First-principles data

| crystal | space group | case | functional | remark | result | experiment |
|---|---|---|---|---|---|---|
| monoclinic LiTa₂ | P2₁/m | pressurized to 10 GPa | r²SCAN | - | softest optical mode frequency at q = 0 (negative if unstable) 59.53 cm⁻¹ | - |
| hexagonal phosphorus(V) fluoride (PF₅) | P6₃/mmc | pressurized to 1.5 GPa | r²SCAN | - | calculated direct band gap 8.726 eV | - |
| tetragonal AgAu₄Sb₃Sr₂ | P4̄m2 | at the lattice parameters of Ba₂AgAu₄Sb₃ | r²SCAN+SOC | - | D(E) averaged from about 0.2 eV below to about 0.2 eV above EF 0.264 states/eV per atom | - |
| rhombohedral Ni₂O₆TiZr | R3 | - | PET-OMat-S (machine-learned potential) | - | mean atomic volume 11.0 Å3/atom | - |
| monoclinic Br₂I₂OTlW | C2/m | - | r²SCAN+rVV10 | - | formation energy from the elements -1.08 eV/atom | - |
| rhombohedral CaN₂Zr | R3̄m | +0.5% biaxial strain parallel to (0001) | TASK | - | calculated bandgap energy 1.34 eV | - |
| monoclinic Cd₂K₂SSe₂ | C2/m | - | r²SCAN | without LO-TO splitting | maximum zone-center phonon frequency (no LO-TO splitting) 337 cm⁻¹ | - |
| trigonal Pt₂S₅SeZr | P3m1 | - | HISS | - | calculated bandgap energy 1.06 eV | - |
| hexagonal AlSi₂Zr₆ | P6̄2m | at the lattice parameters of Zr₆Ga₂Al | r²SCAN | - | D(E) averaged from about 0.2 eV below to about 0.2 eV above EF 0.951 states/eV per atom | - |
| rhombohedral F₆LuNa₃ | R3 | - | PBEsol | - | formation energy from the elements -3.25 eV/atom | - |
| wurtzite boron phosphide | - | +2.25% biaxial strain parallel to (112̄0) | PBEsol | - | mean atomic volume 12.0 Å3/atom | unstrained BP (F-43m): volume = 11.77 Å³/atom (diffraction) |
| tetragonal BeGe₂MgP₄ | I4̄ | +2% biaxial strain parallel to (110) | r²SCAN | without LO-TO splitting | maximum zone-center phonon frequency (no LO-TO splitting) 499 cm⁻¹ | - |